Crystal	Space group	Theory	Volume [Å³/atom]	experiment
SrAgO2	#12	r²SCAN	16	-
Hg2AsI	#51	PBE+D3	33	-
LaNi5Sb3	#63	r²SCAN	18	-
CsGdZnTe3	#63	GGA-PBE	38	volume 35.98 Å³/atom (153 K, diffraction)
KY2CuS4	#63	HSE	23	volume 22.50 Å³/atom (diffraction)
ordered Ba0.5Sr0.5I2	#14	HSEsol	43	-
Mg3N2	#164	HSE	11	-
CsCrO3Br	#12	r²SCAN+U	25	-
ZnGe2P2	#1	r²SCAN	21	-
LaCeAl2O6	#155	r²SCAN	11	-
InSbTe2	#166	GGA-PBE	33	-
RbNi2Te2	#139	r²SCAN+rVV10	25	-